DFT-PBEsol run on NaLa2InTe4 in P2/m, monoclinic finished: cell volume per atom = 34.6 A^3/atom
DFT-PBEsol run on Zr6PtPd in Pm-3, cubic finished: Poisson's ratio (Voigt–Reuss–Hill average) = 0.397, isotropic aggregate V_P = 4.410 km s⁻¹, v_t (polycrystal) = 1.827 km s⁻¹, Debye temperature from elastic constants = 228.0 K
mBEEF run on ZrPd4Pt4 in Cm, monoclinic (remark: doubtful: it includes the strain energy of another functional's geometry) finished: mixing enthalpy with respect to I4/mmm ZrPt8 and I4/mmm ZrPd8 = -21.91 meV per atom
PET-MAD-S 1.6 (machine-learned potential) run on ordered Ga0.75Al0.25As0.5Sb0.5 in P3m1, trigonal finished: C44 = 29.60 GPa, Poisson's ratio (Voigt–Reuss–Hill average) = 0.249, H_V (empirical estimate) = 5.307 GPa, isotropic aggregate V_P = 4.558 km s⁻¹, v_t (polycrystal) = 2.636 km s⁻¹, Debye temperature from elastic constants = 294.7 K
DFT-PBEsol run on AgGaC4N4 in P-43m, cubic finished: static dielectric constant ε_0 = 3.1
TM run on Li2HgBr2I2 in P1, triclinic (remark: doubtful) finished: m_h* (harmonic average over directions) = 1.069 mₑ
optPBE-vdW run on Cd3HgZn2Se6 in Cm (remark: doubtful: the gap is so narrow that the bands may be inverted) finished: m_h* (harmonic average over directions) = 0.076 mₑ
hybrid DFT (HSE06) run on Cd4SO3 in P-43m, cubic finished: theoretical band gap = 0.88 eV
PET-OMat-S (machine-learned potential) run on Ga2Al3As4Bi in R3m finished: bulk modulus = 55 GPa
DFT (r2SCAN) run on SrLaNaSSe2 in Cmcm, orthorhombic (remark: without LO-TO splitting) finished: ω_max(Γ) = 296 cm-1
DFT (LDA) run on L10 IrMn in P4/mmm, tetragonal, ε_[001] = +2.25%, uniaxial finished: magnetization M = 0.00 μB/atom
hybrid DFT (HSE06) run on Ba2InO3F in P4/nmm, tetragonal, biaxial ε_∥ = +1%, (001) plane finished: theoretical direct band gap = 4.328 eV
WC run on LuLaC2 in R-3m, rhombohedral, keeping the LuLaO2 lattice (remark: doubtful) finished: mean Fermi velocity ⟨v_F⟩ = 2.528 10⁵ m/s
DFT-PBEsol run on LaCuGe in P-6m2, hexagonal finished: electron-phonon resistivity at 300 K = 56.1 uOhm cm
EV93 run on KRbMg3GeP4 in P2, monoclinic finished: electron effective mass = 0.50 mₑ
DFT (r2SCAN) run on ordered SnGe1.5Si0.5N4 in R3m, rhombohedral, ε_[0001] = +1.5%, uniaxial finished: theoretical direct band gap = 1.815 eV
DFT-PBEsol run on Sr2MgSe3 in Immm, orthorhombic (remark: doubtful) finished: electron effective mass = 0.19 mₑ
DFT-PBEsol run on chalcostibite CuSbS2 in Pnma, orthorhombic, biaxial ε_∥ = -0.5%, (001) plane finished: cell volume per atom = 19.9 A^3/atom; vs experimental value: unstrained CuSbS2 (Pnma): volume = 20.69 Å³/atom (diffraction)
PBEsol+DMFT run on Fe3Co2Ni in P2/m, monoclinic finished: largest screened d-shell local moment in the paramagnetic phase = 2.191 Bohr magnetons, max. d-shell μ_inst = 2.554 Bohr magnetons
PBEsol+DMFT run on HfMoB4 in Immm, orthorhombic finished: largest screened d-shell local moment in the paramagnetic phase = 0.069 Bohr magnetons, max. d-shell μ_inst = 1.722 Bohr magnetons, QP mass enhancement = 1.069
DFT (r2SCAN) run on Cu3AsSe4 in P-43m, cubic, 1.5 GPa (remark: without LO-TO splitting) finished: ω_max(Γ) = 221 cm-1
DFT (r2SCAN) run on Sc3CuIn3Si2 in P-62m, hexagonal finished: electron-phonon resistivity at 300 K = 38.0 uOhm cm
r2SCAN+rVV10 run on SnGeTe3 in R-3, rhombohedral finished: density of states within about 0.2 eV of the Fermi energy = 0.327 states/eV per atom
PBEsol+D3(BJ) run on Mg2Cd2SSe3 in P3m1 finished: theoretical direct band gap = 1.153 eV
r2SCAN+SOC run on Nb2Zr4B3C in C2 finished: cell volume per atom = 15.7 A^3/atom
DFT (r2SCAN) run on Mg3V2O8 in Cmce, orthorhombic, ε_biax = +1% in the (001) plane, all other strains zero finished: nearest-neighbor distance averaged over all atoms = 1.793 Å, shortest V–X distance (X in the first shell) = 1.696 Å, maximum first-shell bond length around vanadium = 1.797 Å
DFT-PBEsol run on Ba2ZrPbO6 in I4/m, tetragonal finished: lowest optical-branch frequency at the BZ center (negative for an imaginary mode) = 15.41 cm-1, average ε_∞ = 5.288, n_∞ (orientational average) = 2.300, optical birefringence (extraordinary minus ordinary) = 0.025
PET-OMAD-S (machine-learned potential) run on W2SiP in P4mm, tetragonal finished: C44 = 162.9 GPa, Poisson's ratio (Voigt–Reuss–Hill average) = 0.234, isotropic aggregate V_P = 5.809 km s⁻¹, v_t (polycrystal) = 3.423 km s⁻¹, Debye temperature from elastic constants = 471.1 K
hybrid DFT (HSE06) run on AcSCl in F-43m, +1% biaxial strain in the (111) plane finished: theoretical direct band gap = 4.813 eV, E(ε) − E(0) = 1.268 meV per atom, average of the two in-plane principal stresses (tension taken as positive) = 0.727 GPa
DFT (r2SCAN) run on RbScF2Cl2 in P4/mmm, tetragonal finished: average ε_∞ = 2.549, n_∞ (orientational average) = 1.597, optical birefringence (extraordinary minus ordinary) = 0.125
vdW-DF3-opt2 run on NaBaSb in P4/nmm, tetragonal finished: cell volume per atom = 34.7 A^3/atom
DFT (r2SCAN) run on Sn2Pb3Se2Te3 in R3m (remark: doubtful) finished: m_h* (harmonic average over directions) = 0.098 mₑ